[GW (G₀W₀@r2SCAN)] monoclinic Mg3VO4 [P2/c]: calculated E_g (direct) = 3.287 eV
[WC] silicon-III, under 4.5 GPa pressure: calculated VBM–CBM gap = 0.00 eV [experimental value: Si (BC8, Ia-3) at ambient pressure: band gap 0.03 eV (direct)]
[DFT-PBEsol] rhombohedral Zr3CN [R32]: B_0 = 198 GPa
[DFT-HSE06] hexagonal Ti2TaAlC2 [P63mc]: volume = 12.7 A^3/atom
[DFT-r2SCAN] rhombohedral NiPtF6 [R-3], -0.75% (10-10) biaxial strain: volume = 11.8 A^3/atom [experimental value: unstrained NiPtF6 (R-3): volume 12.00 Å³/atom (diffraction)]
[DFT-r2SCAN] CGe2Si5 [I-42m] (remark: without LO-TO splitting): highest phonon wavenumber at q = 0 (without LO–TO splitting) = 668 cm-1
[DFT-PBEsol] HfTaWMo [Pm]: ρ(300 K) = 17.6 μΩ·cm
[MACE-MPA-0 (machine-learned potential)] hexagonal ZrNbAlC [P63mc]: frequency of the lowest Γ-point optical mode (negative values denote imaginary frequencies) = 68.65 cm-1
[MACE-MPA-0 (machine-learned potential)] rhombohedral TiHf2Nb3C3 [R3] (remark: doubtful: the cell is unstable against strain in DFT): B_0 = 148 GPa
[DFT-PBEsol] orthorhombic TiWMo2Si8 [Pmmm]: volume = 13.4 A^3/atom
[optB86b-vdW] 2H-barium nickelate: volume = 13.1 A^3/atom [experimental value: volume 13.20 Å³/atom (diffraction)]
[r2SCAN+D4] tetragonal BeZnCd2S4 [P-42m]: CBM effective mass = 0.22 m_0
[MACE-MPA-0 (machine-learned potential)] monoclinic Pb3Zn2SeSTe3 [Cm]: enthalpy of formation = -0.40 eV atom⁻¹
[PBEsol+U] tetragonal BaSrLa4Mg2O10 [I422]: calculated VBM–CBM gap = 3.48 eV
[DFT-HSE06] trigonal TiZrPtSe6 [P312]: calculated VBM–CBM gap = 0.92 eV
[LDA+U] rhombohedral strontium titanate (SrTiO3) [R-3]: calculated E_g (direct) = 4.139 eV [experimental value: SrTiO3 (cubic perovskite, Pm-3m): smallest direct gap 3.75 eV]
[DFT (LDA)] ScGaAl2N4 [Cm], -2% uniaxial strain along [001]: calculated VBM–CBM gap = 3.11 eV
[BLYP] HfPt2O6 [P-31m] (remark: without LO-TO splitting): highest phonon wavenumber at q = 0 (without LO–TO splitting) = 696 cm-1
[DFT-PBEsol] tetragonal Co4Ga3Ge [P4/mmm], uniaxially strained by -0.5% along [110]: density of states N(E) averaged over approximately E_F ± 0.2 eV = 0.544 states/eV per atom, spin polarisation in the vicinity of the Fermi level = 30.18 %, largest local magnetic moment (spin contribution) = 0.578 μ_B, E(ε) − E(0) = 0.198 meV/atom, σ (uniaxial, tension positive) = -0.926 GPa
[DFT-r2SCAN] monoclinic KSbS2 [C2/c], uniaxially strained by +1.5% along [010]: frequency of the lowest Γ-point optical mode (negative values denote imaginary frequencies) = 49.75 cm-1, directionally averaged lattice thermal conductivity κ_L at 300 K = 1.329 W/(m K), average lattice thermal conductivity of the isotopically pure crystal at 300 K = 1.332 W/(m K) [experimental value: unstrained KSbS2 (C2/c): thermal conductivity 1.58 W/(m K) (300 K)]
[DFT (LDA)] cubic copper selenophosphate (Cu3PSe4) [P-43m]: enthalpy of formation = -0.12 eV atom⁻¹
[DFT-HSE06] monoclinic K2Cd2OSe2 [C2/m], -1.5% (010) biaxial strain: frequency of the lowest Γ-point optical mode (negative values denote imaginary frequencies) = 65.46 cm-1
[PET-MAD-S 1.6 (machine-learned potential)] tetragonal La2Sc2Ge2N [I4/mmm]: B_0 = 63 GPa
[DFT-r2SCAN] HgBe4Se2Te3 [R3m] (remark: without LO-TO splitting): highest phonon wavenumber at q = 0 (without LO–TO splitting) = 523 cm-1